According to r2SCAN+rVV10, chalcopyrite AgGaSe2 in I-42d has a volume per atom of 24.5 Å³/atom. When it is measured, the volume is 24.42 Å³/atom (diffraction).
According to r2SCAN, Sr₃Zn₃Al in C2/m (remark: the magnetic order is undecided) has a maximum on-site magnetic moment of 0.02 Bohr magnetons, a saturation magnetic polarisation Js of 0.02 T and a spin polarization ratio at the Fermi energy (absolute value) of 2 %.
According to HSE06, Li₅BiS₄ in Immm has a ΔEf of -1.14 eV atom⁻¹.
According to r2SCAN+rVV10, the PrSmS₃ (0001) surface in R3̄ has a γ_surf of 0.72 J m-2.
According to r2SCAN, FeCo₄Ni₈ in C2/m has a maximum on-site magnetic moment of 3.02 Bohr magnetons, a saturation magnetic polarisation Js of 1.33 T, a spin polarization ratio at the Fermi energy (absolute value) of 67 % and a ferromagnetic stabilization energy relative to the lowest competing magnetic order of 60 meV per magnetic atom.
At the strained cells' levels (r2SCAN, without spin-orbit coupling) level, PbZrO3 in R-3 shows a valence-band deformation potential of 1.3 eV.
According to PBEsol, La3SiN in Pnma (wavelength: 1550, thickness: 10) has a minimum principal-axis plasma energy ħω_p,min of 2.12 eV, a second-highest principal plasma energy divided by the highest of 0.81, a reflectance at 1550 nm of 64 %, a plasmonic FOM (−Re ε/Im ε) at 1550 nm of 0.23, a perceptual lightness L* of 76 and a CIE a* of 1.
At the r2SCAN level, rock-salt YS in Fm-3m shows a polarization contrast in reflectance at 633 nm of 0 points and a red-green coordinate a* minus yellow-blue coordinate b* of -34.
At the r2SCAN level, La3RhSn in Pnma shows a width of the hyperbolic energy window of 0.00 eV, a chroma in the L*a*b* color space of 4, a perceptual lightness L* of 76, a CIE a* of 4, a b* component in CIE L*a*b* color space of 2 and a minimum principal-axis plasma energy ħω_p,min of 1.17 eV.
At the HSE06 level, In₂Ga₃P₃S₃ in Pmm2 shows a net magnetization of 0.00 Bohr magnetons per atom.
According to r2SCAN+rVV10, harmonic, La₂TeI₂ in R3̄m has a r2SCAN minimum phonon frequency ω_min over cell-doubling modes (< 0 if imaginary) of 14 cm⁻¹, a largest vibrational wavenumber at the Brillouin-zone centre (r2SCAN, LO shift omitted) of 165 cm⁻¹, a lowest zone-centre optical mode frequency calculated with r2SCAN (negative if imaginary) of 55 cm⁻¹, a mean phonon wavenumber at the r²SCAN level of 93 cm⁻¹, an E_ZPE (r2SCAN) of 17.3 meV per atom and an upper-to-lower edge frequency ratio of the lowest phonon band gap (r2SCAN, 1 if no gap) of 1.16.
At the r2SCAN+rVV10 level, the (100) surface of Er2ZnGe4 in Amm2 shows a WF of 4.32 eV.
According to r2SCAN, perovskite NaSbO3 in Pnma has a lattice thermal conductivity along the most conductive direction at 300 K (BTE, r2SCAN) of 8.88 W/m·K.
At the r2SCAN level, RaCaF₄ in Cmc2₁ shows an ε∞ of 2.24.
At the the bands' velocities (r2SCAN, with PBEsol's spin-orbit correction) level, BiTh₃Te₂ in P4/mmm shows a plasma frequency (r2SCAN, with any SOC correction) of 3.53 eV.
According to r2SCAN, the Sc₃ZrN₃ (312̄) surface in C2/m has a WF of 2.55 eV.